Calculated properties

crystal  symmetry  system  functional  remark  result  observed
ordered GaSb0.25As0.75  P-43m  fixed In4SbAs3 cell  GGA-PBEsol  -  bulk modulus 22 GPa  -
WSeTe  -  two-dimensional crystal  GGA-PBEsol  -  CBM depth below vacuum 3.4 eV  -
InGaO3  R-3  +1.2% biaxial strain parallel to (0001)  GLLB-SC  -  calculated VBM–CBM gap 3.5 eV  unstrained InGaO3 (β-Ga2O3 type, C2/m): band gap = 3.3 eV (approximate)
W2TiRuO8  P2/m  +3% biaxial strain parallel to (001)  r²SCAN  -  calculated VBM–CBM gap 0.0 eV  -
SnSb2Te4  -  sheet  PET-OMAD-S (machine-learned potential)  -  wavenumber of the lowest-lying optical phonon at the Brillouin zone centre (negative if imaginary) 30.65 cm-1  -
ordered AlP0.25Sb0.75  Pmm2  -  r²SCAN  -  heat of formation -0.3 eV atom⁻¹  -
La3Fe5TiO14  P321  -  r²SCAN  -  net magnetic moment μ 0.2 μB per atom  -
NaBr (sodium bromide)  Fm-3m  fixed NaCl cell  GW (G0W0@PBE)  -  calculated minimum direct band gap 7.197 eV  unstrained NaBr (NaCl structure, Fm-3m): band gap = 7.5 eV
Li3SrAlTe4  P-43m  -1% biaxial strain parallel to (001)  r²SCAN  -  CBM effective mass 0.33 m₀  -
LaAgOS (lanthanum silver oxysulfide)  P3m1  -0.8% biaxial strain parallel to (0001)  PET-OMat-S (machine-learned potential)  without LO-TO splitting  maximum zone-center phonon frequency (no LO-TO splitting) 274 cm-1  -
AgSbS2  R-3  -  PET-MAD-S 1.6 (machine-learned potential)  -  wavenumber of the lowest-lying optical phonon at the Brillouin zone centre (negative if imaginary) 24.90 cm-1  -
La2GeBr2  -  sheet, +0.8% biaxial strain in its plane  HSE06@PBE  -  CBM depth below vacuum 4.0 eV  -
Ruddlesden-Popper dibarium stannate  -  -  DFT-LDA  -  volume per atom 16 Å³/atom  volume = 16.17 Å³/atom (diffraction)
La2C3  I-43d  -1% uniaxial strain along [111]  GGA-PBE  doubtful: the cells may differ in a second way, such as a distortion that only some of them made, so their differences needn't come from the stated change  volume per atom 17 Å³/atom  unstrained La2C3 (I-43d): volume = 17.14 Å³/atom (diffraction)
ordered In0.4Al0.6As  R3m  +1% biaxial strain parallel to (0001)  LAK  -  CBM effective mass 0.09 m₀  -
In2AlAsSb2  Imm2  P = 3 GPa  HSE06@PBE  -  calculated VBM–CBM gap 0.8 eV  -
Cd4Zn4STe7  Cm  +2% biaxial strain parallel to (100)  Stillinger-Weber (force field)  -  volume per atom 30 Å³/atom  -
VSn3S4Se4  P-3m1  -  PBE+D3(BJ)  -  length of lattice vector a 3.656 angstrom; lattice parameter c 23.23 angstrom; crystal density 5.256 g cm⁻³; mean NN distance 2.588 angstrom  -
Al2GaAs3  P3m1  -  SevenNet-l3i5 (machine-learned potential)  -  volume per atom 24 Å³/atom  -
InSb (indium monoantimonide)  -  -  GGA-PBE  -  Hill-averaged shear modulus G_H 19.57 GPa; Young's modulus (Voigt–Reuss–Hill average) 49.98 GPa; elastic constant C11 54.88 GPa; elastic constant C12 28.63 GPa; elastic constant C44 25.57 GPa; Poisson's ratio (Voigt–Reuss–Hill average) 0.277  shear modulus = 23 GPa (isotropic average), Young's modulus = 61.9 GPa (zincblende, isotropic polycrystal average), C11 = 68.47 GPa (zincblende, 298 K), C12 = 36.5 GPa (cubic), C44 = 31.11 GPa (298 K), Poisson's ratio = 0.298 (isotropic average of measured elastic constants)
InGaSeTe  P-6m2  -  r²SCAN+D4  -  CBM effective mass 0.10 m₀  -
SrCr2SiO6  Cc  -  PBE+U  -  calculated k-mesh bandgap (can be wider than the actual bandgap, values under 0.1 eV given as 0) 1.29 eV  -
PtS2 (platinum disulphide)  P-3m1  -1% biaxial strain parallel to (0001)  rVV10  -  E_strain 2.408 meV atom⁻¹; mean in-plane stress σ_∥ (positive = tensile) -2.013 GPa  -
ordered W0.5Mo0.5Se2  -  two-dimensional crystal, +4.5% equibiaxial in-plane strain  DFT-LDA  -  average in-plane stress (tensile positive) 5.761 N/m  -